{"formula": "tetragonal Pb₂Fe₂OS₂F₂", "sg": "I4/mmm", "case": "biaxially strained by -1% in the (001) plane", "xc": "DFT-HSE06", "largest single-site spin moment (m_max) [μ_B]": 3.467, "E_strained − E_unstrained [meV atom⁻¹]": 1.982, "average of the two in-plane principal stresses (tension taken as positive) [GPa]": -1.912}
{"formula": "L21 Co₂FeSi", "case": "biaxially strained by +0.75% in the (001) plane", "xc": "DFT-HSE06", "theoretical band gap [eV]": 0.00}
{"formula": "monoclinic ZnCd₂C₃N₆", "sg": "C2/m", "case": "under an applied pressure of 16 GPa", "xc": "DFT-HSE06", "unit-cell parameter a [Å]": 5.631, "lattice constant b [Å]": 9.822, "unit-cell parameter c [Å]": 4.786, "D_calc [g/cm³]": 5.303, "⟨dNN⟩ [Å]": 1.459, "average distance from the Cd site to its 6 nearest neighbors [Å]": 2.273}
{"formula": "cubic ordered ScGa₀.₅Al₀.₅", "sg": "Fm-3m", "xc": "DFT-HSE06", "cell volume per atom [Å3/atom]": 18.9}
{"formula": "trigonal ordered Mg₀.₅Zn₀.₅O", "sg": "P3m1", "measured": "Mg0.5Zn0.5O (alloy, P63mc): band gap = 4.5 eV (film)", "xc": "M06-2X", "theoretical band gap [eV]": 6.85}
{"formula": "monoclinic Mg₂Nb₂O₇", "sg": "C2/m", "xc": "DFT-PBEsol", "remark": "without LO-TO splitting", "highest-frequency Γ mode without LO–TO splitting [cm^-1]": 909}
{"formula": "triclinic TaNb₇AlGaGe₂", "sg": "P1", "xc": "DFT-r2SCAN", "ΔHf [eV per atom]": -0.37}
{"formula": "trigonal In₂GaAs₂Sb", "sg": "P3m1", "xc": "r2SCAN+SOC", "cell volume per atom [Å3/atom]": 28.7}